Calculated properties

* TlGaSSe [P3m1], two-dimensional structure, 4 layers: DFT-LDA energy of cleavage 0.20 J/m²
* indium arsenide, (10-10) thin film, about 8 Å thick: MS2 ionization potential (IP) 5.07 eV
* Ta2WCN2 (010) [Amm2], 9.2 Å film: GGA-PBEsol average DOS within approximately ±0.2 eV of the Fermi level 0.582 states/eV per atom
* AgTlSe [Pnma]: PBE0@PBE calculated band-gap energy 1.76 eV
* alpha-molybdenum trichloride, two-dimensional structure, 2 layers: rev-vdW-DF2 energy of cleavage 0.23 J/m²
* vanadium disulfide [P-3m1], two-dimensional structure, 1 layer: PBE+D3(BJ) formation enthalpy -0.89 eV/atom
* In3Al3SbP2As3 [P31m]: r²SCAN bulk modulus B 66 GPa
* hexagonal sodium phosphide (0001), 13.3 Å film: GGA-PBE ionization potential (IP) 2.66 eV
* MgZr2O5 (001) [Cmcm], 10.4 Å film: GGA-PBEsol average nearest-neighbor distance ⟨dNN⟩ 1.962 Å, slab thickness between the outermost nuclei 9.309 Å, minimum nearest-neighbour distance 1.822 Å
* r-boron nitride [R3m], two-dimensional structure, 1 layer: r2SCAN+rVV10 electron affinity χ 0.87 eV; vs measured: BN (cubic, F-43m): electron affinity -0.3 eV
* platinum ditelluride (10-10) [P-3m1], 14.0 Å film: GGA-PBE average nearest-neighbor distance ⟨dNN⟩ 2.683 Å, slab thickness between the outermost nuclei 12.71 Å, minimum nearest-neighbour distance 2.662 Å
* cubic barium chloride (110), 7.7 Å film: r²SCAN ionization potential (IP) 6.26 eV
* Pt4SiGe [Cmmm], neutral Ge monovacancy, 24-atom cell, from the pure elements: GGA-PBE formation energy E_f 2.05 eV
* CuNiTe2 (10-10) [P-3m1], 10.8 Å film: GGA-PBE work function Φ 4.78 eV
* titanium nitride (110), 10.4 Å film: GGA-PBE work function Φ 3.09 eV; vs measured: TiN (Fm-3m): work function 4.7 eV
* Pt2STe [R3m], sheet, 1 layer: MACE-MPA-0 (machine-learned potential) (remark: doubtful: it includes the strain energy of another functional's geometry) formation enthalpy -0.28 eV/atom
* tantalum carbide [I4/mmm]: GGA-PBE lattice constant a 3.166 Å, c lattice constant 4.482 Å, calculated density 14.27 g/cc, average nearest-neighbor distance ⟨dNN⟩ 2.239 Å, mean Ta–neighbor distance (6 nearest neighbors) 2.239 Å; vs measured: TaC (Fm-3m): density 14.3 g/cm³ (298 K)
* HfWTe8 [P422]: MACE-MPA-0 (machine-learned potential) elastic constant C44 19.56 GPa
* AlInB4N6 [Cm]: GGA-PBE formation enthalpy -0.84 eV/atom
* Al3P2As [Imm2], Zn on the Al site (next to 2 As and 2 P), 1 in 15: GGA-PBEsol calculated width of the largest electronic gap close to EF 1.200 eV, calculated ε(lowest unoccupied) − ε(highest occupied) 0.000 eV
* germania (001) [C2/m], 12.8 Å film: GGA-PBE ionization potential (IP) 7.39 eV
* Pd3CuSn4 (10-10) [P-3m1], 10.7 Å film: r2SCAN+D3(BJ)-ATM surface energy γ 1.17 J/m²
* barium selenite [P21/m]: GGA-PBEsol lattice constant a 4.672 Å, b 5.648 Å, c lattice constant 6.815 Å, calculated density 5.105 g/cc, average nearest-neighbor distance ⟨dNN⟩ 1.925 Å, cell angle beta (conventional cell) 107.1 degrees; vs measured: a = 4.677, b = 5.645, c = 6.851 Å (single crystal, single-crystal X-ray diffraction, on the paper's own axes)
* B11 TiAg [P4/nmm], In on the Ag site, 25% In: LAK average DOS within approximately ±0.4 eV of the Fermi level 0.572 states/eV per atom
* WMoO6 [Pm]: HSEsol calculated width of the largest electronic gap close to EF 2.603 eV, calculated ε(lowest unoccupied) − ε(highest occupied) 2.603 eV
* Al2PAs [R3m], (11-20) surface, 5.9 Å film: GGA-PBEsol surface energy γ 0.94 J/m²
* BaSrTiSnO6 [Pmmm]: SevenNet-0+D3(BJ) (machine-learned potential) GH 92.44 GPa, Hill-averaged Young's modulus 231.5 GPa, highest Γ-point phonon frequency of the simulation cell 745.6 cm⁻¹
* FeB-type hafnium monosilicide (010), 9.4 Å film: rev-vdW-DF2 (remark: doubtful) average DOS within approximately ±0.2 eV of the Fermi level 0.310 states/eV per atom
* tantala [Cmmm], Cl on the O site (site 1 of 3), 5% Cl: GGA-PBEsol (remark: doubtful) cell spin magnetic moment 0.202 μB, maximum atom-resolved spin moment 0.052 μB
* HfZrN2 [P4/mmm]: GGA-PBE average volume per atom 11.9 Å^3/atom
* tetragonal tin monoxide, two-dimensional structure, 2 layers: PBE+D3(BJ) average nearest-neighbor distance ⟨dNN⟩ 2.246 Å, vertical distance between the top and bottom atoms 7.177 Å, mean interlayer distance 4.823 Å
* L12 Fe3Pd (111), 4.2 Å film: r2SCAN+rVV10 average DOS within approximately ±0.2 eV of the Fermi level 1.074 states/eV per atom, spin polarization around the Fermi energy -67.71 %, maximum atom-resolved spin moment 3.025 μB